KClF2 (space group C2/m, monoclinic) was studied in r2SCAN0, where its calculated bandgap energy equals 6.39 eV.
KNa2SbSeS3 (space group Cm, monoclinic) was studied in DD-PBE0, where its calculated bandgap energy equals 3.71 eV.
Mg3Mn2HgS6 (space group P3m1, trigonal) was studied in PBEsol+SOC (remark: not the ground state), where its calculated bandgap energy equals 0.52 eV.
WTaS3Se (space group P3m1, trigonal) was studied in HSE06, where its calculated bandgap energy equals 0.00 eV.
Within PBEsol, Cu2Al3 (space group P-3m1) (+1% uniaxial strain along [11-20]) is found to have a calculated bandgap energy of 0.00 eV.
Within HSE12, BaCu2Si2N (space group Fmmm, orthorhombic) is found to have a calculated bandgap energy of 0.00 eV.
Within HISS, CsYHgBr6 (space group P312, trigonal) is found to have a calculated bandgap energy of 3.82 eV.
Within r2SCAN0, beryllium oxide (space group P4_2/mnm, tetragonal) (-0.5% uniaxial strain parallel to [001]) is found to have a calculated bandgap energy of 10.39 eV. Experimentally, unstrained BeO (P63mc) has a band gap of 10.5 eV.
Within DSH, MgWO4 (space group I41/a) is found to have a calculated bandgap energy of 5.76 eV. In the lab, MgWO4 (wolframite, monoclinic, P2/c) shows a band gap of 4.06 eV.
Within LDA (VWN), CaLaPd (space group I4mm, tetragonal) is found to have a calculated bandgap energy of 0.00 eV.
Within optB88-vdW, GaAlTeS (space group P3m1, trigonal) is found to have a calculated bandgap energy of 0.76 eV.
Within evGW@r2SCAN, Ca2Ga2Se5 (space group P-3m1, trigonal) is found to have a calculated bandgap energy of 1.61 eV.